Nowotny–Juza CdLiP
functional: DFT (PBE)
lattice constant a: 6.126 Å
experimental value: a = 6.096 Å (MgAgAs type)

CaGa2O4 (Pna21)
functional: r2SCAN0
optical dielectric constant: 2.99

CuRbSe3Zr (Cmcm), using the r2SCAN-rVV10 relaxed structure
functional: CAM-B3LYP
calculated minimum vertical gap between the valence and conduction bands: 3.52 eV
experimental value: band gap 0.95 eV (diffuse reflectance)

orthorhombic perovskite InLaO3, at the r²SCAN equilibrium geometry
functional: DD-r2SCANH with spin-orbit coupling
calculated minimum vertical gap between the valence and conduction bands: 5.24 eV

CuAl2O4 (Fd-3m)
functional: PBE0
site-resolved spin magnetic moment of Cu: 0.78 μB

kotoite-type B2Mg3O6
functional: B3LYP
optical dielectric constant: 2.68

layered CoLiO2
functional: BEEF-vdW
heat of formation: -1.50 eV/atom
experimental value: formation enthalpy -679.6 kJ/mol (powder, 300 K)

Be (P63/mmc)
functional: vdW-DF-cx
compression modulus: 115 GPa
experimental value: bulk modulus 114 GPa (hcp, single crystal, 300 K, single-crystal XRD under compression)

NiSbTi (F-43m)
functional: BLYP
site-resolved spin magnetic moment of Ti: 0.00 μB

Ba2GaTe5Y (Cmc21)
functional: DFT (PBE)
V/N: 36.5 A^3/atom
experimental value: volume 34.73 Å³/atom (153 K, diffraction)

Te3Y (Cmcm)
functional: PBE+D3
V/N: 28.9 A^3/atom

Li3NiCoMnO6 (C2)
functional: r2SCAN0
site-resolved spin magnetic moment of Ni: 1.72 μB
site-resolved spin magnetic moment of Mn: 2.67 μB

alpha-PdSn2
functional: HSEsol
lattice constant a: 6.484 Å
lattice constant c: 23.980 Å
experimental value: a = 6.49, c = 24.39 Å (low-temperature, tI48)

Ca5FO12P3 (P63/m)
functional: vdW-DF-cx
effective isotropic shear modulus μ: 41.5 GPa
effective isotropic Young modulus Y: 108 GPa
isotropic Poisson's ratio: 0.300
C11: 145 GPa
C12: 45.8 GPa
C13: 63.7 GPa
experimental value: shear modulus 46.6 GPa (fluorapatite, isotropic polycrystal average), Young's modulus 120 GPa (single crystal), Poisson's ratio 0.28 (apatite, powder, natural mineral, isotropic compact, extrapolated from high pressure to full density, ultrasonic wave propagation), C11 150.5 GPa (fluoroapatite, single crystal), C12 50 GPa (by ultrasound, on a single crystal), C13 57.5 GPa (fluorapatite, single crystal, 298 K, natural crystal, ultrasonic pulse superposition)

tenorite (CuO)
functional: DFT-LDA
V/N: 10.3 A^3/atom
experimental value: volume 10.13 Å³/atom (diffraction)

Li3BO3 (P21/c)
functional: HSEsol
heat of formation: -2.38 eV/atom

F6Li2Zr (P-31m)
functional: DFT-LDA
heat of formation: -3.65 eV/atom

Ca3LiO6Os (R-3c)
functional: HSEsol
V/N: 11.7 A^3/atom
experimental value: volume 12.17 Å³/atom (290 K, diffraction)

Co4Nb2O9 (P-3c1)
functional: BLYP
site-resolved spin magnetic moment of Co: 2.43 μB
experimental value: ordered moment 2.52 μB (trigonal, for Co, neutron diffraction)

Fe2O4Ti (Imma)
functional: DFT (PBEsol)
net spin moment: 0.04 μB per atom
experimental value: Fe2O4Ti (spinel, Fd-3m): saturation moment per atom 0.0514 μB

defect chalcopyrite Ga2S4Zn (I-4)
functional: SCAN
lattice constant a: 5.299 Å
lattice constant c: 10.372 Å
experimental value: a = 5.274, c = 10.44 Å (defect chalcopyrite, 298 K, structure assignment uncertain)

CaC2-type C2Lu
functional: PBE0
heat of formation: -0.16 eV/atom
experimental value: formation enthalpy -117 kJ/mol (298 K)

xenotime O4PY, at the r²SCAN equilibrium geometry
functional: G₀W₀@r2SCAN, plus r2SCAN's shift by spin-orbit coupling
calculated E_gap: 9.25 eV
experimental value: band gap 8.1 eV

dhcp La (P63/mmc)
functional: SCAN
effective isotropic shear modulus μ: 11.7 GPa
effective isotropic Young modulus Y: 30.0 GPa
isotropic Poisson's ratio: 0.285
C11: 39.4 GPa
C12: 19.8 GPa
C13: 11.0 GPa
experimental value: shear modulus 14.7 GPa (low reliability), Young's modulus 36.6 GPa (298 K), Poisson's ratio 0.29 (polycrystal, 298 K)